| Crystal | Symmetry | System | Functional | Remark | Result | experimental value |
|---|---|---|---|---|---|---|
| zirconium iodide (ZrI2) | - | Br incorporated on the I sublattice (Br_I) (site 1 of 2) in a sheet, 1 in 24 | HSE | - | unit-cell parameter a 3.724 angstrom; lattice parameter b 6.865 angstrom; z_max − z_min of the atomic positions 4.425 angstrom; mean distance between the dopant and its 3 nearest neighbours 2.746 angstrom; areal strain based on area per atom -0.470 % | - |
| LaCo2Zn5 intermetallic | Immm | - | r²SCAN | - | unit-cell parameter a 3.912 angstrom; lattice parameter b 7.206 angstrom; c lattice constant 9.113 angstrom | - |
| strontium copper oxide (Sr5Cu2O8) | I4/mmm | - | r²SCAN | - | unit-cell parameter a 8.068 angstrom; c lattice constant 6.519 angstrom | - |
| SnHgAg2S2Se2 | Fmm2 | Si incorporated on the Sn sublattice (Si_Sn), 1 in 4 | r²SCAN | - | unit-cell parameter a 8.165 angstrom; lattice parameter b 8.389 angstrom; c lattice constant 12.06 angstrom; mean distance between the dopant and its 4 nearest neighbours 2.230 angstrom; change in cell volume per atom -2.217 % | - |
| MgHgS2 | P1 | - | r²SCAN | - | unit-cell parameter a 4.114 angstrom; lattice parameter b 7.047 angstrom; c lattice constant 7.103 angstrom | - |
| Ti3WAl2 intermetallic | P4/mmm | Mo incorporated on the W sublattice (Mo_W), 1 in 4 | r²SCAN | - | unit-cell parameter a 3.232 angstrom; c lattice constant 9.240 angstrom; mean distance between the dopant and its 14 nearest neighbours 2.898 angstrom; change in cell volume per atom -0.022 % | - |
| V3Ag2S6Te | P-62m | - | r²SCAN | - | unit-cell parameter a 5.531 angstrom; c lattice constant 8.044 angstrom | a = 5.535, c = 8.025 Å (293 K, X-ray diffraction) |
| Sc2Ti2N3 | P-1 | C substituting for N (next to 4 Sc and 2 Ti), 1 in 15 | r²SCAN | - | unit-cell parameter a 3.135 angstrom; lattice parameter b 5.293 angstrom; c lattice constant 5.504 angstrom; mean distance between the dopant and its 6 nearest neighbours 2.198 angstrom; change in cell volume per atom 0.763 % | - |
| Ca2Al2O5 | Ima2 | As substituting for O (site 1 of 3), 5% As | HSE | - | unit-cell parameter a 15.14 angstrom; lattice parameter b 5.327 angstrom; c lattice constant 5.273 angstrom; mean distance between the dopant and its 2 nearest neighbours 2.347 angstrom; change in cell volume per atom 4.735 % | - |
| Ta2AgAl3 | P63/mmc | - | r²SCAN | - | unit-cell parameter a 5.193 angstrom; c lattice constant 8.111 angstrom; mass per unit volume 9.655 g/cm^3; mean distance to the closest neighbouring atom 2.647 angstrom; minimum atomic pair distance r_min 2.499 angstrom | - |
| Al5Ga3N7As | Cm | Sn incorporated on the Ga sublattice (Sn_Ga) (site 1 of 3), 1 in 6 | r²SCAN | - | unit-cell parameter a 22.14 angstrom; lattice parameter b 3.197 angstrom; c lattice constant 5.662 angstrom; change in cell volume per atom 1.792 % | - |
| CoCu2SiO5 | C2/m | Cr incorporated on the Co sublattice (Cr_Co), 1 in 4 | r²SCAN | - | unit-cell parameter a 9.409 angstrom; lattice parameter b 6.221 angstrom; c lattice constant 7.982 angstrom; mean distance between the dopant and its 6 nearest neighbours 2.018 angstrom; change in cell volume per atom 0.693 % | - |
| famatinite (Cu3SbS4) | - | P incorporated on the Sb sublattice (P_Sb), 1 in 4 | r²SCAN | - | unit-cell parameter a 5.326 angstrom; c lattice constant 10.61 angstrom; mean distance between the dopant and its 4 nearest neighbours 2.119 angstrom; change in cell volume per atom -2.851 % | - |
| Ta2Mo3 intermetallic | P4/mmm | - | r²SCAN | - | unit-cell parameter a 3.201 angstrom; c lattice constant 16.05 angstrom; mass per unit volume 13.12 g/cm^3; mean distance to the closest neighbouring atom 2.764 angstrom; minimum atomic pair distance r_min 2.740 angstrom | - |
| indium aluminum phosphide (InAl6P7) | I-4m2 | C incorporated on the P sublattice (C_P) (site 1 of 4), 1 in 14 | r²SCAN | - | unit-cell parameter a 3.863 angstrom; c lattice constant 38.35 angstrom; mean distance between the dopant and its 4 nearest neighbours 2.007 angstrom; change in cell volume per atom -3.693 % | - |
| Sn2Ge3C | Cm | Al incorporated on the Ge sublattice (Al_Ge) (next to 1 Ge and 3 Sn), 1 in 18 | r²SCAN | - | unit-cell parameter a 13.16 angstrom; lattice parameter b 3.903 angstrom; c lattice constant 5.694 angstrom; mean distance between the dopant and its 4 nearest neighbours 2.582 angstrom; change in cell volume per atom 0.093 % | - |
| hafnium tantalum aluminum carbide (Hf3TaAl2C2) | P3m1 | - | r²SCAN | - | unit-cell parameter a 3.207 angstrom; c lattice constant 14.26 angstrom | - |
| barium copper oxide (BaCu4O4) | P4/nbm | - | r²SCAN | - | unit-cell parameter a 6.408 angstrom; c lattice constant 6.492 angstrom | - |
| Pt3Ni2CuAl6 intermetallic | P2/m | Au incorporated on the Ni sublattice (Au_Ni), 1 in 4 | GGA-PBEsol | - | unit-cell parameter a 5.940 angstrom; lattice parameter b 3.109 angstrom; c lattice constant 9.347 angstrom; mean distance between the dopant and its 14 nearest neighbours 2.838 angstrom; change in cell volume per atom 2.407 % | - |
| Mg3Ag2Al7 | R-3m | - | r²SCAN | - | unit-cell parameter a 5.426 angstrom; c lattice constant 25.86 angstrom | - |
| barium ruthenium platinum oxide (BaRuPtO6) | P312 | - | r²SCAN | - | unit-cell parameter a 5.267 angstrom; c lattice constant 5.651 angstrom; mass per unit volume 6.477 g/cm^3; mean distance to the closest neighbouring atom 2.021 angstrom; minimum atomic pair distance r_min 1.933 angstrom | - |
| Sn3GeSSe7 | Cm | Sb incorporated on the Se sublattice (Sb_Se) (site 6 of 7), 1 in 21 | r²SCAN+D3(BJ) | - | unit-cell parameter a 13.66 angstrom; lattice parameter b 3.781 angstrom; c lattice constant 13.22 angstrom; mean distance between the dopant and its 3 nearest neighbours 2.831 angstrom; change in cell volume per atom 0.354 % | - |
| Ti3Hf3GeSi2 | P31m | Ta incorporated on the Hf sublattice (Ta_Hf), 1 in 9 | r²SCAN | - | unit-cell parameter a 6.995 angstrom; c lattice constant 3.632 angstrom; mean distance between the dopant and its 11 nearest neighbours 2.918 angstrom; change in cell volume per atom -1.073 % | - |
| AlTa2C MAX phase | P63/mmc | Si incorporated on the Al sublattice (Si_Al), 1 in 8 | r²SCAN | - | unit-cell parameter a 3.082 angstrom; c lattice constant 13.81 angstrom; mean distance between the dopant and its 12 nearest neighbours 2.939 angstrom; change in cell volume per atom -0.612 % | - |
| rubidium barium rhodium fluoride (RbBaRhF6) | F-43m | - | HSE | - | unit-cell parameter a 8.345 angstrom | - |
| Pd2In3 | P-3m1 | Li substituting for In (6-fold site), 1 in 18 | r²SCAN | doubtful: the k-mesh, or the interpolation on it, may be too coarse | unit-cell parameter a 4.561 angstrom; c lattice constant 5.500 angstrom; mean distance between the dopant and its 6 nearest neighbours 2.769 angstrom | - |
| zirconium titanium niobium nitride (Zr3TiNb2N6) | P1 | - | r²SCAN | - | unit-cell parameter a 3.160 angstrom; lattice parameter b 5.525 angstrom; c lattice constant 8.324 angstrom | - |
| Mn3Co4Al | I4/mmm | - | GGA-PBEsol | - | unit-cell parameter a 3.965 angstrom; c lattice constant 11.30 angstrom | - |
| potassium thallium lead bromide (KTlPb2Br6) | R3 | Sb incorporated on the Pb sublattice (Sb_Pb) (site 1 of 2), 1 in 6 | r²SCAN | - | unit-cell parameter a 8.005 angstrom; c lattice constant 20.82 angstrom; mean distance between the dopant and its 6 nearest neighbours 2.953 angstrom; change in cell volume per atom -0.172 % | - |
| half-Heusler TiPtGe | F-43m | Li substituting for Pt, 1 in 8 | r²SCAN | - | unit-cell parameter a 5.927 angstrom; mean distance between the dopant and its 8 nearest neighbours 2.509 angstrom; change in cell volume per atom -0.995 % | - |
| Y2CoZn intermetallic | Fm-3m | - | r²SCAN | - | unit-cell parameter a 6.875 angstrom | - |
| PdAu intermetallic | - | (100) slab, about 9 Å thick ({0001} on the underlying hexagonal axes) | GGA-PBEsol | - | unit-cell parameter a 2.806 angstrom; lattice parameter b 4.821 angstrom; mean distance to the closest neighbouring atom 2.778 angstrom; z_max − z_min of the atomic positions 7.027 angstrom | - |